When KRbO (space group P4/nmm, no. 129) is calculated with PBEsol, the unit-cell parameter a is 4.612 Å, the cell parameter along the c axis is 6.643 Å, the ρ is 3.304 g/cm³ and the mean NN distance is 2.556 Å.

When Ru2NiAl (space group Fm-3m) (at 6 GPa) is calculated with PBEsol, the unit-cell parameter a is 5.817 Å, the ρ is 9.714 g/cm³, the mean NN distance is 2.519 Å, the distance from nickel to the closest atom in its first coordination shell is 2.519 Å, the longest Ni bond length in the first coordination shell is 2.519 Å and the volume strain εV is -2.281 %.

We ran PBEsol on Fe3Li3TeO8 (space group R-3m, no. 166) (uniaxial [0001] strain of +0.8%) and found that its unit-cell parameter a is 6.036 Å, its cell parameter along the c axis is 14.78 Å, its ρ is 4.742 g/cm³, its mean NN distance is 2.029 Å, its distance from lithium to the closest atom in its first coordination shell is 2.157 Å and its longest Li bond length in the first coordination shell is 2.219 Å.

As measured, Ge (P63/mmc) has a = 3.986, c = 6.577 Å (nanostructure, synchrotron X-ray diffraction). As measured, Ge (diamond cubic, Fd-3m) has a density of 5.323 g/cm³ (293 K). When hexagonal-diamond Ge is calculated with PBEsol, the unit-cell parameter a is 3.997 Å, the cell parameter along the c axis is 6.584 Å, the ρ is 5.296 g/cm³ and the mean NN distance is 2.451 Å.

Experiment gives MnCuO2 (C2/m) a = 5.592, b = 2.883, c = 5.892 Å (on the paper's own axes). Experiment gives unstrained MnCuO2 (crednerite, C2/m) a density of 5.34 g/cm³. We ran PBEsol on crednerite MnCuO2 (uniaxial [010] strain of +1.5%) and found that its unit-cell parameter a is 5.494 Å, its cell parameter along the b axis is 2.919 Å, its cell parameter along the c axis is 5.828 Å, its ρ is 5.509 g/cm³, its mean NN distance is 1.849 Å and its distance from oxygen to the closest atom in its first coordination shell is 1.819 Å.

We ran PBEsol on Ag3LiH4F8 (space group R-3m, no. 166) and found that its unit-cell parameter a is 7.089 Å, its cell parameter along the c axis is 13.63 Å, its ρ is 4.085 g/cm³, its mean NN distance is 1.431 Å, its distance from hydrogen to the closest atom in its first coordination shell is 1.131 Å and its longest H bond length in the first coordination shell is 1.150 Å.

When a sheet of ordered W0.5Mo0.5S2 (uniaxial Δa/a0 = -1.5%, with a the shortest lattice vector) is calculated with PBE, the unit-cell parameter a is 3.138 Å, the cell parameter along the b axis is 5.537 Å, the mean NN distance is 2.408 Å, the distance between the outermost atomic planes is 3.146 Å, the distance from molybdenum to the closest atom in its first coordination shell is 2.406 Å and the longest Mo bond length in the first coordination shell is 2.425 Å.

When In6P2As3Sb (space group P3m1, no. 156) (biaxial ε∥ = +1%, (0001) plane) is calculated with r2SCAN, the unit-cell parameter a is 4.017 Å, the cell parameter along the c axis is 20.04 Å, the ρ is 6.505 g/cm³, the mean NN distance is 2.796 Å, the distance from antimony to the closest atom in its first coordination shell is 3.086 Å and the longest Sb bond length in the first coordination shell is 3.126 Å.

We ran PBE on Fe2BaAs4 (space group Fddd, no. 70) and found that its unit-cell parameter a is 5.790 Å, its cell parameter along the b axis is 9.863 Å and its cell parameter along the c axis is 21.16 Å.

We ran rVV10 on WReSe4 (space group P-6m2) (at 1 GPa) and found that its unit-cell parameter a is 3.357 Å, its cell parameter along the c axis is 12.83 Å, its ρ is 9.098 g/cm³ and its mean NN distance is 2.562 Å.

As measured, Ca2In (Pnma) has a = 7.275, b = 5.371, c = 9.99 Å (diffraction, on the paper's own axes). When Ca2In (space group Pnma) (+1% biaxial strain in the (001) plane) is calculated with PBEsol, the unit-cell parameter a is 7.155 Å, the cell parameter along the b axis is 5.364 Å, the cell parameter along the c axis is 9.769 Å, the ρ is 3.454 g/cm³, the mean NN distance is 3.235 Å and the distance from calcium to the closest atom in its first coordination shell is 3.182 Å.

We ran PBEsol on Ti2SiGe (space group P-6m2) (-0.8% biaxial strain in the (0001) plane) and found that its unit-cell parameter a is 3.448 Å, its cell parameter along the c axis is 6.524 Å, its ρ is 4.856 g/cm³, its mean NN distance is 2.562 Å, its distance from titanium to the closest atom in its first coordination shell is 2.551 Å and its longest Ti bond length in the first coordination shell is 2.596 Å.

We ran PBEsol on ordered AlAs0.5Sb0.5 (space group P-4m2, no. 115) (uniaxial [110] strain of -2%) and found that its unit-cell parameter a is 4.157 Å, its cell parameter along the c axis is 5.959 Å, its ρ is 4.044 g/cm³, its mean NN distance is 2.526 Å, its distance from antimony to the closest atom in its first coordination shell is 2.623 Å and its longest Sb bond length in the first coordination shell is 2.623 Å.

We ran PBE on Zr2HfCo6Si6 (space group C2/m, no. 12) and found that its unit-cell parameter a is 10.34 Å, its cell parameter along the b axis is 3.738 Å, its cell parameter along the c axis is 11.21 Å, its ρ is 7.255 g/cm³, its mean NN distance is 2.368 Å and its angle between the a and c axes of the conventional cell is 111.2 deg.

We ran PBE+D3(BJ) on BiSb3Se3Te3 (space group Cm, no. 8) and found that its unit-cell parameter a is 14.81 Å, its cell parameter along the b axis is 4.126 Å, its cell parameter along the c axis is 9.545 Å, its ρ is 6.811 g/cm³, its mean NN distance is 2.791 Å and its angle between the a and c axes of the conventional cell is 93.70 deg.

When Ge2VSbTe5 (space group P3m1, no. 156) is calculated with rev-vdW-DF2, the unit-cell parameter a is 4.160 Å, the cell parameter along the c axis is 16.67 Å, the ρ is 6.354 g/cm³ and the mean NN distance is 2.876 Å.